Band gap: theory against experiment

### ScBr3 (R-3)
| source | value | notes |
|---|---|---|
| GW (G₀W₀@HSE06) | 5.74 eV | calculated |
| GW (G₀W₀@r²SCAN) | 5.41 eV | calculated |
| LDA | 2.77 eV | calculated |
| expt. | 3.5 eV | optical gap, p to d band edge, approximate, optical absorption |

### BaCdGeS4 (Fdd2)
| source | value | notes |
|---|---|---|
| HSE | 3.79 eV | calculated |
| TASK | 3.77 eV | calculated |
| r²SCAN+rVV10 | 3.04 eV | calculated |
| expt. | 2.58 eV | orthorhombic |

### AgFeO2 (R-3m)
| source | value | notes |
|---|---|---|
| GGA-PBE | 0.00 eV | calculated |
| GGA-PBEsol | 0.00 eV | calculated |
| r²SCAN | 0.00 eV | calculated |
| expt. | 1.82 eV | optical gap, 3-layer polytype, powder, diffuse reflectance |

### YCoGa5 (P4/mmm)
| source | value | notes |
|---|---|---|
| r²SCAN | 0.00 eV | calculated |
| HSE | 0.00 eV | calculated |
| GGA-PBE | 0.00 eV | calculated |
| expt. | 0 eV | a metal, no gap |